Al₅PdCo₄ (P4/mmm, #123), (101) surface, t_film = 11.0 Å | r2SCAN | magnetic moment 0.29 μB per atom
CdI2-type vanadium(II) bromide (P3̄m1, #164), atomically thin sheet, number of layers: 4 | HISS (remark: not the ground state) | magnetic moment 1.00 μB per atom
CoPt (P4/nmm), (001) surface, 14.4 Å film | LDA | magnetic moment 1.02 μB per atom
delafossite CoPdO₂, (112̄0) surface, t_film = 4.2 Å | PBEsol | magnetic moment 0.33 μB per atom
Ni₂Co₂Fe (R3̄m, #166), (101̄1) surface, t_film = 4.2 Å | PBEsol | magnetic moment 1.53 μB per atom
beta-iron monoboride (Pnma, #62), (001) surface, t_film = 7.9 Å | r2SCAN | magnetic moment 1.04 μB per atom
InCo₂Nb₂ (P4/mbm, #127), (100) surface, t_film = 3.5 Å | vdW-DF | magnetic moment 0.60 μB per atom
V₂ZrHf₂Se₁₀ (C2/m, #12), atomically thin sheet, 1-layer-thick film | rVV10 | magnetic moment 0.16 μB per atom
NiCoFe₂ (Pmmm, #47), (110) surface, t_film = 6.1 Å | vdW-DF2 | magnetic moment 1.91 μB per atom
Co2PtNi2 (I4/mmm) | r2SCAN | magnetic moment 1.11 μB per atom
silver ferrite (AgFeO₂), slab model of the (001) surface, approximately 10 Å thick, indexed in the ordered unit cell, with Cu on the outermost Ag sites | optPBE-vdW | magnetic moment 0.78 μB per atom
Pd₂Co (C2/m, #12) | vdW-DF2 | magnetic moment 0.85 μB per atom
Co₃FeNbZr (R3m, #160) | r2SCAN (remark: doubtful) | magnetic moment 0.72 μB per atom
FeNb₈ (Fmmm, #69), (001) surface, t_film = 6.8 Å | N12 | magnetic moment 0.16 μB per atom
Ni₂SmGe₂ (I4/mmm, #139), (100) surface, t_film = 4.1 Å | r2SCAN | magnetic moment 1.16 μB per atom
gadolinium monosilicide (GdSi) (Pnma, #62) | HLE17 | magnetic moment 3.74 μB per atom [measured: saturation moment per atom = 3.65 μB (single crystal, in a saturating field, 4.2 K, pulsed-field magnetization up to 40 T)]
NiPt₂Co (Pmm2, #25), (110) surface, t_film = 8.6 Å | LDA | magnetic moment 0.84 μB per atom
Ni3GeSi2, (001) film, about 8 Å thick ({101} on the underlying tetragonal axes), with Co for the outermost Ni | HSE06 | magnetic moment 0.29 μB per atom
L10 NiCo (P4/mmm, #123), (110) surface, t_film = 6.9 Å | TM | magnetic moment 1.25 μB per atom
NaRuPb2O6 (P21/c) | LDA | magnetic moment 0.10 μB per atom
PdPt₄Fe (P4/mmm, #123), (110) surface, t_film = 3.9 Å | r2SCAN | magnetic moment 0.97 μB per atom
MnNi5, (10-10) film, about 7 Å thick ({11-20} on the underlying hexagonal axes), with Pt for the outermost Ni | vdW-DF-cx | magnetic moment 0.90 μB per atom
Co₄Mo (C2/m, #12) | PBEsol | magnetic moment 0.69 μB per atom
GaCoRuV (F4̄3m, #216), (110) surface, t_film = 4.1 Å | WC | magnetic moment 0.00 μB per atom
VHfO₄ (I4₁md, #109) | TPSS | magnetic moment 0.17 μB per atom
FeCaBa₂O₆ (Fm3̄m, #225), (110) surface, t_film = 11.5 Å | r2SCAN | magnetic moment 0.40 μB per atom
GdAgSi (P-62m), (10-10) surface, 12.1 Å film | r2SCAN | magnetic moment 2.36 μB per atom
CoIr₃ (Imm2, #44), (100) surface, t_film = 6.7 Å | BEEF-vdW | magnetic moment 0.61 μB per atom
Ni₄Pd (I4/m, #87) | HSE06 | magnetic moment 0.74 μB per atom
Cs2FeF6 (P-3m1), (11-20) surface, 9.1 Å film | PBEsol | magnetic moment 0.44 μB per atom
HfZrCo2Ni2In2 (P-4m2) | r2SCAN+rVV10 | magnetic moment 0.49 μB per atom
Co4Pt2Cu (R-3m) | optB88-vdW | magnetic moment 1.03 μB per atom